r²SCAN predicts that intermetallic ScTi₂Co (space group P2₁/m, #11) has a near-Fermi-level density of states (DOS, window half-width ≈ 0.4 eV) of 1.200 states/eV per atom.
HSEsol predicts that an isolated sheet of ZrSeHI (180°-twisted bilayer, Se-on-I stacking) (remark: doubtful) has an electron affinity (EA) of 2.41 eV.
r²SCAN predicts that Fe₃AlSi₂ (iron aluminum silicide) (space group P4/mmm, #123) (remark: doubtful) has a formation energy per atom of -0.29 eV per atom.
HSE predicts that intermetallic NbMoWAl (space group P4/mmm, #123) (m/n superlattice, m = 2, n = 2) has a mean atomic volume of 15.9 Å³/atom.
r²SCAN predicts that YBiO3 (space group P-3m1) (2 + 2 superlattice) has a computed electronic band gap of 2.53 eV. Measurements on YBiO3 (defective fluorite-type cubic, Fm-3m) find a smallest direct gap of 3.6 eV (film, spectroscopic ellipsometry and optical transmission).
r²SCAN predicts that MoRuCo (space group P63/mmc) has a formation energy per atom of 0.07 eV per atom.
r²SCAN gives AgInSeS (space group Pm) (1 + 1 superlattice) a near-Fermi-level density of states (DOS, window half-width ≈ 0.4 eV) of 0.155 states/eV per atom.
HSE predicts that CrMnAsP (space group P2₁, #4) (m/n superlattice, m = 2, n = 2) (remark: doubtful: it relaxed to a cell whose proportions differ from the given one's by over 8%) has a net spin moment of 1.74 μB per atom.